1. W2MoAl8 (C2/m, No. 12): r²SCAN formation energy -0.26 eV per atom
2. C15 TaCo2 (Fd-3m): r²SCAN volume 12.8 Å³ per atom; vs measured: volume = 12.59 Å³/atom (diffraction)